Calculated properties

DFT (PBE) gives InGaSeTe in Fmmm (+2.25% biaxial strain in (001), no Poisson relaxation) an energy relative to the unstrained cell of 4.760 meV/atom and a mean in-plane stress, positive in tension of 1.232 GPa.

GFN1-xTB (tight binding) predicts that hcp Ag in P63/mmc has a shear modulus (Hill average) of 25.72 GPa, a Young's modulus (Hill average) of 71.74 GPa, an elastic constant C11 of 149.7 GPa, an elastic constant C12 of 102.6 GPa, an elastic constant C13 of 88.42 GPa and an elastic constant C33 of 160.4 GPa. In the lab, Ag (fcc, Fm-3m) shows a shear modulus of 29 GPa and a Young's modulus of 75.8 GPa (average).

DFT (r2SCAN) gives CdHgTe<sub>2</sub> in R3m a lowest optical phonon at the zone centre (negative if imaginary) of 23.09 cm⁻¹.

PBE+D3(BJ) predicts that PbZnSSe in P3m1 (-1.5% uniaxial deformation along [1-100]) has a lattice constant a of 3.879 Å, a lattice constant c of 15.23 Å, a density of 6.354 g/cm³, a mean distance to the nearest neighbour of 2.543 Å, a shortest distance from Se to its first shell of neighbours of 2.754 Å and a longest distance from Se to its first shell of neighbours of 2.806 Å.

DFT (PBE) predicts that cubic niobium nitride (remark: without LO-TO splitting) has a highest zone-center phonon of 379 cm⁻¹.

vdW-DF2 predicts that RbKZn<sub>2</sub>F<sub>6</sub> in Fm-3m has a volume of 14.9 Å³ per atom.

DFT (PBEsol) predicts that PdNi<sub>2</sub>Sn in Fm-3m has a formation energy of -0.26 eV per atom.

GW (G₀W₀@PBE) predicts that YTaO4 in P-4m2 has a calculated band gap of 3.69 eV. When YTaO4 (phase not stated) is measured, the optical gap is 5.1 eV (absorbance spectrum).

rev-vdW-DF2 predicts that LaTiAl<sub>4</sub> in P6/mmm (+4.5% uniaxial deformation along [11-20]) has a density of states within about 0.2 eV of the Fermi level of 0.699 states/eV per atom, an energy relative to the unstrained cell of 15.51 meV/atom and a uniaxial stress, positive in tension of 5.408 GPa.

optB88-vdW predicts that Pb<sub>4</sub>S<sub>2</sub>SeTe in Pm has a hole mass (harmonic mean over directions) of 0.252 m_e, a shear modulus (Hill average) of 14.26 GPa, a Young's modulus (Hill average) of 37.24 GPa and a Poisson's ratio (Hill average) of 0.306.

DFT (r2SCAN) predicts that MnTe in P63/mmc (+1% biaxial strain in the (11-20) plane) has a largest spin moment on one atom of 4.024 μB. As measured, MnTe (P63/mmc) has an ordered moment of 4.62 μB (for Mn, at 2 K, by neutron diffraction, on a single crystal).

SCAN predicts that B2 MnPd in Pm-3m (remark: not the ground state) has a calculated band gap of 0.00 eV. In experiments on MnPd (P4/mmm), the band gap is 0 eV (metallic, no gap).

PBE+D3(BJ) predicts that CoZnAsCl in Cm (remark: not the ground state) has a volume of 21.2 Å³ per atom.

AM05 predicts that LaLuTaNbO<sub>8</sub> in P2 (ε<sub>biax</sub> = -1% in the (010) plane) has a hole mass (harmonic mean over directions) of 1.950 m_e.

DFT (PBE) gives CdZnC<sub>4</sub>N<sub>4</sub>S<sub>4</sub> in I-4 (-1.2% uniaxial deformation along [001]) a hole mass (harmonic mean over directions) of 4.149 m_e.

rev-vdW-DF2 gives BC8 tin (-1% uniaxial deformation along [001]) a volume of 33.9 Å³ per atom. In the lab, unstrained Sn (I41/amd) shows a volume of 27.06 Å³/atom (298 K, diffraction).

PBEsol+D3(BJ) gives wurtzite boron phosphide a volume of 11.3 Å³ per atom. When BP (F-43m) is measured, the volume is 11.77 Å³/atom (diffraction).

PBE+U gives Pb<sub>5</sub>HfV<sub>4</sub>O<sub>15</sub> in Pmm2 a volume of 14.6 Å³ per atom.

DFT (LDA) gives CoPdPt<sub>2</sub>Ni<sub>4</sub> in Pmmm a density of 13.80 g/cm³, a mean distance to the nearest neighbour of 2.504 Å, a lattice constant a of 3.548 Å, a lattice constant b of 3.654 Å, a lattice constant c of 7.334 Å and a mean distance from the Pd site to its 12 nearest neighbours of 2.604 Å.

DFT (PBE) predicts that Sc<sub>5</sub>Ga<sub>2</sub>N<sub>7</sub> in R-3m (ε<sub>biax</sub> = +0.5% in the (0001) plane) has a lattice constant a of 3.182 Å, a lattice constant c of 53.23 Å, a density of 4.934 g/cm³, a mean distance to the nearest neighbour of 2.223 Å, a shortest distance from N to its first shell of neighbours of 2.192 Å and a longest distance from N to its first shell of neighbours of 2.257 Å.

rigid-ion Morse (force field) predicts that Sr<sub>2</sub>ZrSnO<sub>6</sub> in C2/m (ε<sub>biax</sub> = +0.75% in the (001) plane) has a volume of 13.9 Å³ per atom.

DFT (PBEsol) gives Cs2PdCl4 in P4/mmm a lowest optical phonon at the zone centre (negative if imaginary) of 53.50 cm⁻¹.

DFT (PBE) gives NbPO5 in P4/nmm a calculated smallest direct gap of 3.513 eV.

DFT (PBEsol) predicts that Ta<sub>4</sub>Ru<sub>2</sub>C<sub>3</sub>N<sub>3</sub> in P-62m (ε<sub>biax</sub> = +1.5% in the (10-10) plane) (remark: doubtful) has a density of states within about 0.4 eV of the Fermi level of 0.557 states/eV per atom.